First-principles data

DFT (PBE) gives Li3MgIr2Sb2 (I-42d) a crystallographic density Dx of 8.72 g/cm^3, an energy relative to competing phases of 67 meV/atom, a cohesive energy of the solid of 3.72 eV per atom and a DOS at EF of 0.47 per eV per atom.
r²SCAN+rVV10 predicts that the cesium manganese selenide Cs₂MnSe₂ (Ibam, No. 72) has a cell volume per atom of 35.6 Å³/atom. In the lab, it shows a volume of 36.33 Å³/atom (diffraction).
r2SCAN meta-GGA gives the manganese iron cobalt silicide Mn₄Fe₅Co₆Si₅ (I4̄, No. 82) a formation energy per atom of -0.34 eV per atom.
r2SCAN meta-GGA predicts that calcium hexafluorosilicate (R3̄, No. 148) (nonmagnetic calculation) has a formation energy per atom of -3.77 eV per atom. Measurements on CaSiF6 (tetragonal) find a formation enthalpy of -2824 kJ/mol (298.15 K).
r2SCAN meta-GGA predicts that the lutetium zinc titanium oxide Lu₂ZnTiO₆ (R3, No. 146) has a crystallographic density Dx of 7.73 g/cm^3 and a cohesive energy of the solid of 6.33 eV per atom.
r²SCAN+D4 gives C₅H₁₀PN (Cm, No. 8) a cell volume per atom of 10.0 Å³/atom.
r2SCAN meta-GGA predicts that the sodium copper niobium sulfide NaCuNb₂S₄ (P2/m, No. 10) has a computed Eg of 0.16 eV.
r2SCAN meta-GGA predicts that ThAcO₂N (P3m1, No. 156) has a cell volume per atom of 17.2 Å³/atom.
r2SCAN meta-GGA predicts that Li2CaAmH6 (Fm-3m) has a bulk modulus B of 52 GPa.
r2SCAN meta-GGA gives ordered CrW₀.₅Mo₀.₅O₄ (C2, No. 5) a formation energy per atom of -2.15 eV per atom.
r²SCAN+rVV10 predicts that GaZnSbTe (Cm, No. 8) has a crystallographic density Dx of 5.63 g/cm^3, an energy relative to competing phases of 25 meV/atom and a cohesive energy of the solid of 2.85 eV per atom.
r2SCAN meta-GGA gives europium fluorochloride (P6̄2m, No. 189) (remark: the magnetic order is undecided) a maximum local moment m_max of 6.85 Bohr magnetons, a μ_0M_s of 1.43 T and a FM stabilisation energy against the most favourable competing order of 1 meV per magnetic atom.
r2SCAN meta-GGA predicts that Fe3GaN4 (I-42m) has a cell volume per atom of 11.2 Å³/atom.
DFT (PBE) predicts that BaSbBr (Pnma) has a net magnetization of 0.00 μB/atom.
r²SCAN+U predicts that Cr₃TeO₈ (Immm, No. 71) has a net magnetization of 0.00 μB/atom.
r²SCAN+rVV10 gives ordered Na₀.₅Li₀.₅BeN (Aea2, No. 41) a net magnetization of 0.00 μB/atom.
HSE06+D3 gives the potassium palladium oxide KPd₃O₅ (Cm, No. 8) a net magnetization of 0.00 μB/atom.
r2SCAN meta-GGA predicts that UMgGa intermetallic (P6̄2m, No. 189) has a formation energy per atom of -0.15 eV per atom.
r2SCAN meta-GGA gives Zn2Mn3OsO8 (R-3m) a maximum local moment m_max of 3.68 Bohr magnetons, a μ_0M_s of 0.82 T, a magnitude of the spin polarisation of the Fermi-level density of states of 100 % and a FM stabilisation energy against the most favourable competing order of -63.2 meV per magnetic atom.
r²SCAN+U predicts that Sr2CoRhO6 (P-1) has a maximum local moment m_max of 2.88 Bohr magnetons, a μ_0M_s of 0.03 T and a magnitude of the spin polarisation of the Fermi-level density of states of 20 %.
r²SCAN+U gives the rubidium thallium chromium fluoride RbTlCrF₄ (I4̄m2, No. 119) a cell volume per atom of 19.5 Å³/atom.
r2SCAN meta-GGA gives the manganese nickel platinum antimonide Mn₂NiPtSb₂ (P4̄m2, No. 115) a formation energy per atom of -0.48 eV per atom.
HSE06 hybrid DFT gives alpha-lithium nitride a computed lowest direct bandgap of 2.27 eV and a crystallographic density Dx of 1.35 g/cm^3. Measurements on Li3N (P6/mmm) find a density of 1.27 g/cm³ (hexagonal, 298 K).
DFT (PBE) gives NaOCN (Fdd2) a cell volume per atom of 16.8 Å³/atom.
r2SCAN meta-GGA predicts that the lithium copper fluoride LiCuF₄ (I4/mcm, No. 140) has a computed lowest direct bandgap of 1.62 eV.
r2SCAN meta-GGA predicts that rhombohedral Co₁₇Y₂ has a crystallographic density Dx of 8.21 g/cm^3, an energy relative to competing phases of -5 meV/atom, a cohesive energy of the solid of 4.73 eV per atom and a DOS at EF of 0.89 per eV per atom. Experimentally, Co17Y2 (Th2Ni17 type, P63/mmc) has a density of 8.003 g/cm³ (X-ray density).
r2SCAN meta-GGA predicts that NiOsAl₂ intermetallic (Fm3̄m, No. 225) has a net magnetization of 0.00 μB/atom.
r2SCAN meta-GGA predicts that La₂AuIn intermetallic (Fm3̄m, No. 225) has a net magnetization of 0.00 μB/atom.
r2SCAN meta-GGA gives LuRh₂In₂ intermetallic (I4/mmm, No. 139) a formation energy per atom of -0.37 eV per atom.
r2SCAN meta-GGA predicts that the barium thorium oxide Ba₂ThO₄ (Pbam, No. 55) has a cell volume per atom of 19.3 Å³/atom.
HSE06 hybrid DFT gives KCa₂In intermetallic (Fm3̄m, No. 225) a computed Eg of 0.35 eV.
r²SCAN+U gives MnTa3O6 (Immm) (remark: the magnetic order is undecided) a net magnetization of 0.00 μB/atom.